Simulation summary

GaAlNp in P6/mmm, hexagonal, ordered P6/mmm structure with 20% unlike-atom pairs by HISS → calculated band gap 0.00 eV
Fe3Pd3Ni2 in Pmmm by BEEF-vdW → calculated band gap 0.00 eV
molybdenum monophosphide in P6₃/mmc, hexagonal, (0001)-plane biaxial strain: +2%, cell clamped out of plane by r²SCAN → calculated band gap 0.00 eV [measured: unstrained MoP (P-6m2): band gap 0 eV (a metal, no gap)]
CuPt₁₂Fe₃ in P4/mmm, tetragonal by PBEsol (remark: not the ground state) → calculated band gap 0.00 eV